Simulation summary

| crystal | space group | system | experiment | method | remark | result |
|---|---|---|---|---|---|---|
| ordered Sn0.0625Ge0.0625Si0.875 | Cm | - | - | DFT (PBE) | - | hole effective mass m_h* harmonically averaged over directions 0.217 mₑ |
| PbS | - | sheet | - | WC | - | hole effective mass m_h* harmonically averaged over directions 0.177 mₑ |
| Ga2SeS | R3m | sheet, 1 layer | - | DFT (PBE) | - | hole effective mass m_h* harmonically averaged over directions 2.943 mₑ |
| BP | P63/mmc | sheet, 2 layers | - | DFT-LDA | - | hole effective mass m_h* harmonically averaged over directions 0.124 mₑ |
| ScTaO4 | P2_1 | - | - | DFT (PBE) | doubtful | hole effective mass m_h* harmonically averaged over directions 2.977 mₑ |
| CdGa2S4 | C2 | - | CdGa2S4 (I-4): hole mass 0.59 m_e (single crystal, 10 K, analysis of measured exciton spectra) | DFT (PBE) | - | hole effective mass m_h* harmonically averaged over directions 0.513 mₑ |
| LaScO3 | R-3c | - | - | DFT (PBEsol) | - | hole effective mass m_h* harmonically averaged over directions 0.811 mₑ; maximum zone-centre vibrational frequency of the computational cell 690.3 cm⁻¹ |
| ordered Li2Se0.25S0.75 | Pm-3m | - | - | DFT (PBEsol) | - | hole effective mass m_h* harmonically averaged over directions 0.657 mₑ; G_VRH 31.71 GPa; VRH Young's modulus 75.31 GPa; maximum zone-centre vibrational frequency of the computational cell 507.1 cm⁻¹; mixing enthalpy with respect to Fm-3m Li2Se and Fm-3m Li2S 5.031 meV atom⁻¹; ν (Hill average) 0.188 |
| Pb4SO3 | - | free-standing 2D crystal | - | DFT (PBEsol) | doubtful | hole effective mass m_h* harmonically averaged over directions 0.512 mₑ |
| Pb5S3Te2 | R-3m | - | - | DFT-LDA | - | hole effective mass m_h* harmonically averaged over directions 0.112 mₑ |
| In4TeSSe2 | Cm | sheet, 1 layer | - | PBE+D4 | - | hole effective mass m_h* harmonically averaged over directions 0.247 mₑ |
| β-InSe | P63/mmc | sheet, 2 layers | - | r2SCAN+D3(BJ) | - | hole effective mass m_h* harmonically averaged over directions 2.316 mₑ |
| CdHfCl6 | R3 | - | - | PBE+D3(BJ) | doubtful | hole effective mass m_h* harmonically averaged over directions 2.068 mₑ |
| SnGe3S6Se2 | P1 | - | - | DFT (PBEsol) | doubtful | hole effective mass m_h* harmonically averaged over directions 0.580 mₑ |
| alpha-MgCl2 | - | free-standing 2D crystal, 1 monolayer | - | PBEsol+D3 | - | hole effective mass m_h* harmonically averaged over directions 1.185 mₑ |
| W2MoS3Se3 | Cm | free-standing 2D crystal, 2-layer stack | - | rev-vdW-DF2 | - | hole effective mass m_h* harmonically averaged over directions 1.121 mₑ |
| CuI | P3m1 | free-standing 2D crystal, 3-layer stack | - | r2SCAN meta-GGA | - | hole effective mass m_h* harmonically averaged over directions 0.572 mₑ |
| In2AlP2Sb | Imm2 | - | - | DFT (PBEsol) | - | hole effective mass m_h* harmonically averaged over directions 0.101 mₑ; G_VRH 30.53 GPa; VRH Young's modulus 78.70 GPa; ν (Hill average) 0.289; empirical Vickers hardness estimate 4.610 GPa |
| Al3GaSbAs3 | R3m | - | - | DFT (PBEsol) | - | hole effective mass m_h* harmonically averaged over directions 0.158 mₑ; G_VRH 36.78 GPa; VRH Young's modulus 93.05 GPa; maximum zone-centre vibrational frequency of the computational cell 368.2 cm⁻¹; mixing enthalpy with respect to P-43m Al3GaSb4 and P-43m Al3GaAs4 26.61 meV atom⁻¹ |
| MgZnCdHgSe4 | Pm | - | - | DFT (PBE) | doubtful | hole effective mass m_h* harmonically averaged over directions 0.608 mₑ |
| ordered Sc0.5In0.5N | P3m1 | - | - | r2SCAN meta-GGA | - | hole effective mass m_h* harmonically averaged over directions 0.657 mₑ |
| B4AlSbAs4 | Cm | - | - | DFT (PBE) | - | hole effective mass m_h* harmonically averaged over directions 0.244 mₑ; mixing enthalpy with respect to Cm B4AlSb5 and Cm B4AlAs5 1.003 meV atom⁻¹ |
| Mg2SnSiN4 | I-4 | - | - | DFT-LDA | - | hole effective mass m_h* harmonically averaged over directions 1.042 mₑ |
| PAsO4 | Pnma | free-standing 2D crystal, 2-layer stack | - | rev-vdW-DF2 | doubtful | hole effective mass m_h* harmonically averaged over directions 5.082 mₑ |
| orthorhombic Sb2Se3 | Pnma | - | - | r2SCAN+D3(BJ) | - | hole effective mass m_h* harmonically averaged over directions 0.444 mₑ |
| LaLu5Al2O12 | Cm | - | - | r2SCAN meta-GGA | doubtful | hole effective mass m_h* harmonically averaged over directions 2.100 mₑ |
| ZrSiC2 | R3m | - | - | DFT-LDA | - | hole effective mass m_h* harmonically averaged over directions 0.776 mₑ |
| La4HfZr3O14 | R-3m | - | - | DFT (PBEsol) | doubtful | hole effective mass m_h* harmonically averaged over directions 0.786 mₑ |
| HfZr3O4S2Te2 | P1 | - | - | DFT (PBE) | - | hole effective mass m_h* harmonically averaged over directions 0.619 mₑ |
| SeS2 | C2 | - | - | PBE+D3(BJ) | - | hole effective mass m_h* harmonically averaged over directions 0.472 mₑ; ΔE_mix vs. P3221 Se and P3221 S 22.92 meV atom⁻¹ |
| In6AlGaN8 | Cm | - | - | DFT (PBEsol) | doubtful | hole effective mass m_h* harmonically averaged over directions 0.687 mₑ |
| ordered MoS1.5Se0.5 | P2_1/m | free-standing 2D crystal, 2-layer stack | - | optB88-vdW | - | hole effective mass m_h* harmonically averaged over directions 1.396 mₑ |